Computed values

r2SCAN+rVV10 run on rock-salt lead telluride finished: cell volume per atom = 34.2 Å³ per atom; vs experiment: volume 33.73 Å³/atom (diffraction)
LDA run on −2.5%-strained (111)-oriented diamond with a mixed 2:1 fluorine/hydrogen termination (remark: counted from the hydrogen-terminated face) finished: Δ(surface stress) = -1.00 N/m
r2SCAN+rVV10 run on CsHf₃ZrN₅ (space group R3m) finished: incompressibility = 173 GPa, elastic shear modulus = 98 GPa, elastic modulus (E) = 246 GPa
DFT (r2SCAN) run on half-Heusler VFeSb finished: largest atom-resolved magnetic moment = 1.81 Bohr magnetons, μ0M = 0.00 T, magnitude of the spin polarisation P at the Fermi energy = 97 %
r2SCAN+U run on CrVO5 (space group C2) finished: cell volume per atom = 12.7 Å³ per atom
DFT (PBE) run on Pt₃Cd (space group Pmma) finished: magnetic moment = 0.00 μ_B/atom
ΔSCF r2SCAN with Berry-phase dipoles run on charge-neutral VV in 3C-SiC with carbon in the side position at an applied strain of (+2, +2, +2)% finished: Stark dipole (z component) = -1.99 D
DFT (r2SCAN) run on orthorhombic Au₂Pb finished: magnetic moment = 0.00 μ_B/atom
r2SCAN+rVV10 run on MnOBr (space group Pmmn) finished: computed band gap = 0.00 eV
HSE (33% exact exchange) defect energies in mass action run on GaAs doped to 10^17 cm⁻³ with beryllium, grown at 650 °C in 10^−1 bar of hydrogen with the anion chemical potential a fraction 0.4 of the way from the anion-poor to the anion-rich limit, and subsequently annealed at 550 °C finished: log10 hole carrier concentration (cm-3) = 16.98, thermodynamic supersaturation = -0.882 eV
r2SCAN+rVV10 run on PbAs₂O₆ (space group P3̄1m) finished: highest hole effective mass in any crystal direction = 0.95 m_0, separation ΔE between the top valence band and the next lower band at the hole band edge = 1.63 eV, minimum energy separation to the next conduction band for states near the CBM = 2.05 eV, minimum VB1–VB2 splitting over states near the VBM = 1.42 eV
DFT (r2SCAN) run on LaSm3Bi8O18 (space group Cm) (remark: 4f moments left out) finished: magnetic moment = 0.00 μ_B/atom